DFT results

| Crystal | Space group | Case | Functional | Remark | Result | experimental value |
|---|---|---|---|---|---|---|
| rock-salt calcium telluride | Fm-3m, cubic | - | r2SCAN+D3 | - | volume 31.8 Å³ per atom | volume 31.93 Å³/atom (diffraction) |
| USi3 | Pm-3m | - | PBE+D3 | - | lattice constant a 3.973 Å | a = 4.04 Å (Cu3Au type) |
| monoclinic mercurous sulfate (Hg2SO4) | P2/c, monoclinic | - | LDA | - | lattice constant a 6.231 Å; lattice constant b 4.334 Å; lattice constant c 8.218 Å; cell angle β 92.02 degrees | a = 6.28, b = 4.427, c = 8.367 Å (X-ray diffraction, on the paper's own axes) |
| Ti2Ga | P63/mmc | - | MS2 | - | volume 15.8 Å³ per atom | volume 16.15 Å³/atom (diffraction) |
| rock-salt lithium hydride | - | - | vdW-DF2 | without LO-TO splitting | top optical phonon 476 cm⁻¹ | highest zone-centre phonon 592.4 cm⁻¹ |
| carlinite (thallium(I) sulfide) | - | - | OFR2 | - | energy of formation -0.38 eV per atom | Tl2S (anti-CdI2 type): formation enthalpy -97 kJ/mol |
| monoclinic CdNa2Ge2S6 | Cc, monoclinic | - | r2SCAN0 | - | calculated least direct gap 4.49 eV | - |
| orthorhombic HgCs2Se2 | Pbam, orthorhombic | on the r2SCAN+rVV10 structure | G₀W₀@PBE | - | calculated band gap 3.50 eV | optical gap 3.0 eV (at an unstated temperature, by diffuse reflectance, on a powder) |